With DFT (PBEsol), we obtain for Zn4Cd6Se2TeS7 (space group Pm, No. 6) a cell volume per atom of 23.9 Å³ per atom.
With HSE06 hybrid DFT, we obtain for AgLa5S8 (space group I-4, No. 82) ((100) in-plane biaxial strain of +0.8%) a cell volume per atom of 23.7 Å³ per atom.
Calculations on AlGaIn2Sb2As2 (space group Cm, No. 8) with DFT (PBEsol) yield a cell volume per atom of 28.4 Å³ per atom.
Calculations on Pd8Cu (space group I4/mmm) with HSE06 hybrid DFT yield a cell volume per atom of 14.6 Å³ per atom.
With r2SCAN meta-GGA, we obtain for CaMg2Co (space group Cmcm) a cell volume per atom of 21.5 Å³ per atom.
With EAM (force field), we obtain for Zr8Co3Cu (space group C222) (+0.5% biaxial strain in the (010) plane) a cell volume per atom of 18.2 Å³ per atom.
With PBEsol+D3(BJ), we obtain for BiBa2Br (space group R-3m, No. 166) (remark: doubtful: it relaxed to a cell whose proportions differ from the given one's by over 8%) a cell volume per atom of 37.9 Å³ per atom.
With r2SCAN meta-GGA, we obtain for SiGeO4 (space group I-4) a cell volume per atom of 15.3 Å³ per atom.
With PET-OMat-S (machine-learned potential), we obtain for Mn4Pt2CuAg (space group C222) (+3% biaxial strain in the (001) plane) a cell volume per atom of 15.5 Å³ per atom.
Calculations on NiPt2PdGe2 (space group P3m1, No. 156) (+1.5% strain applied along the [1-100] axis) with DFT (PBEsol) yield a cell volume per atom of 14.8 Å³ per atom.
With DFT (PBEsol), we obtain for Pd3TiSiGe (space group P-6m2, No. 187) a cell volume per atom of 14.5 Å³ per atom.
Calculations on Ag2AuCu5 (space group Cmmm) with r2SCAN meta-GGA yield a cell volume per atom of 13.8 Å³ per atom.
With DFT (PBEsol), we obtain for SnGe2C3Si2 (space group P1, No. 1) ((001) in-plane biaxial strain of +2.4%) a cell volume per atom of 14.7 Å³ per atom.
Calculations on Sc5SbBi4 (space group Immm, No. 71) with DFT (PBEsol) yield a cell volume per atom of 25.9 Å³ per atom.
With r2SCAN meta-GGA, we obtain for In2Ga5P7 (space group R3m) a cell volume per atom of 21.8 Å³ per atom.
When unstrained SiO2 (C2221) is measured, the volume is 15.08 Å³/atom (diffraction). With MACE-MPA-0 (machine-learned potential), we obtain for orthorhombic tridymite (SiO2) (space group C222_1, No. 20) ((010) in-plane biaxial strain of +1.6%) a cell volume per atom of 16.2 Å³ per atom.
Calculations on SnAu3Pt4 (space group I4/mmm, No. 139) with DFT (PBEsol) yield a cell volume per atom of 16.3 Å³ per atom.
Calculations on C12H4N2Se2 (space group P-1, No. 2) with r²SCAN+D3(BJ) yield a cell volume per atom of 12.8 Å³ per atom.
With SOGGA, we obtain for Cr6ZrGe6 (space group P6/mmm, No. 191) a cell volume per atom of 13.5 Å³ per atom.
Calculations on CaSiSe3 (space group Pm-3m, No. 221) with GAM yield a cell volume per atom of 24.1 Å³ per atom.
With r2SCAN meta-GGA, we obtain for TiZr2NbN2 (space group Amm2, No. 38) a cell volume per atom of 14.5 Å³ per atom.
In the lab, unstrained SnHgCu2Se4 (I-42m) shows a volume of 24.25 Å³/atom (diffraction). Calculations on stannite-type SnHgCu2Se4 ((001) in-plane biaxial strain of -1%) with PET-OMat-S (machine-learned potential) yield a cell volume per atom of 25.3 Å³ per atom.
With r²SCAN-L, we obtain for Ag2BaGeSi (space group I4mm, No. 107) a cell volume per atom of 22.6 Å³ per atom.
Calculations on V2CaO6 (space group P4/mmm, No. 123) with DFT (PBEsol) yield a cell volume per atom of 11.2 Å³ per atom.